Calculated properties

compound & space group & case & theory & remark & calculated VBM–CBM gap [eV] & experiment \\
\hline
LaAlO3 & P3m1 & - & PW91 & - & 2.07 & LaAlO3 (perovskite, R-3c): band gap 5.6 eV \\
RbAsF$_{6}$ & R$\bar{3}$ & - & HSE06@PBE & - & 7.55 & - \\
rhombohedral KNbO3 & R3m & - & PBE0@PBE & - & 4.96 & - \\
monoclinic Mo$_{12}$Pt$_{2}$AgAl & P2/m & - & LAK & - & 0.00 & - \\
ordered Hg$_{0.5}$Zn$_{0.5}$Se & P3m1 & - & hybrid DFT (HSE06) & - & 0.62 & - \\
PtTaS$_{2}$Se$_{2}$ & C2/m & - & DFT (r2SCAN) & - & 0.00 & - \\
ordered Si$_{0.5}$Ge$_{0.5}$ & Ama2 & - & GW (G0W0 from PBE) & - & 0.87 & Si0.5Ge0.5 (alloy, amorphous): optical gap 1.43 eV (film, hydrogenated a-Si,Ge:H, about 50 at.% Ge, magnetron sputtered, Tauc plot) \\
Zr$_{2}$PbSrO$_{6}$ & P4/mmm & - & vdW-DF-cx & - & 3.02 & - \\
Nb$_{2}$LiO$_{5}$ & Cmmm & - & DFT (r2SCAN) & - & 0.00 & - \\
TiHfS$_{2}$Se$_{2}$ & C2 & on the lattice of HfSnS2Se2 & GW (G0W0 from PBE) & - & 2.73 & - \\
Al$_{3}$Ta$_{2}$C$_{4}$ & P6$_{3}$/mmc & -1% biaxial strain in the (11-20) plane & DFT (r2SCAN) & - & 0.00 & - \\
ordered Ge$_{0.125}$Si$_{0.875}$ & R3m & - & mBJ & - & 1.16 & - \\
CoPtCu & P3m1 & +1.6% biaxial strain in the (0001) plane & DFT (PBE) & - & 0.00 & - \\
InAgBr2 & R3m & at 4 GPa & DFT (PBEsol) & - & 0.29 & - \\
stannite-type GaZn$_{2}$CuS$_{4}$ & - & +0.75% uniaxial strain along [001] & r2SCANh & - & 2.55 & - \\
GeHf3O8 & C2 & +1.12% shear strain between [001] and [010] & hybrid DFT (HSE06) & - & 6.01 & - \\
NbTaK$_{2}$O$_{6}$ & C2 & - & DFT (r2SCAN) & - & 4.21 & KTa0.5Nb0.5O3 (alloy): band gap 3.6 eV \\
AlAs & P6$_{3}$mc & on the lattice of AlP & hybrid DFT (HSE06) & - & 2.40 & unstrained AlAs (F-43m): band gap 2.16 eV (approximate) \\
Hg$_{3}$STe$_{2}$ & P3m1 & +0.75% uniaxial strain along [0001] & PBE+D3 & - & 0.00 & - \\
GdN & Fm$\bar{3}$m & at 12 GPa & DFT (PBEsol) & - & 0.00 & GdN (Fm-3m): band gap 0.95 eV (film, 95 nm, optical absorption) \\
CrAsO$_{4}$ & Cmcm & - & SCAN & not the ground state & 1.70 & - \\
RhSr$_{2}$O$_{4}$ & I4/mmm & at 3 GPa & DFT (PBE) & - & 0.00 & - \\
PbGeZrTiO6 & Pmm2 & on the lattice of SnPbZrTiO6 & HSE03 & doubtful: the step to a band edge, which was taken from another method's bands, may not hold here & 2.73 & - \\
InYN$_{2}$ & P$\bar{3}$m1 & - & hybrid DFT (HSE06) & - & 1.81 & - \\
HfGeTe$_{4}$ & Cmc2$_{1}$ & +0.75% biaxial strain in the (010) plane & rev-vdW-DF2 & - & 0.24 & unstrained HfGeTe4 (Cmc21): band gap 0.6 eV (UV-vis-NIR absorption) \\
ordered InGa$_{0.5}$Al$_{0.5}$S$_{3}$ & No. 146 & R3 order with 88% unlike pairs & DFT (PBEsol) & - & 0.80 & - \\
HgMg$_{2}$O$_{3}$ & Immm & - & DFT (PBE) & - & 0.16 & - \\
Mo2SSeTe2 & P3m1 & - & PBE0 & doubtful & 1.12 & - \\
orthorhombic LaFeO3 & Pnma & - & DFT (PBE) & not the ground state & 0.00 & - \\
Ta4VN5 & P-6m2 & - & SCAN & - & 0.00 & - \\
V$_{2}$HgP$_{4}$O$_{14}$ & P$\bar{1}$ & - & PBEsol+U & - & 0.90 & - \\
YTl3 & Pm-3m & on the lattice of YIn3 & DFT (r2SCAN) & - & 0.00 & unstrained YTl3 (L1_2, Pm-3m): band gap 0 eV (a metal, no gap) \\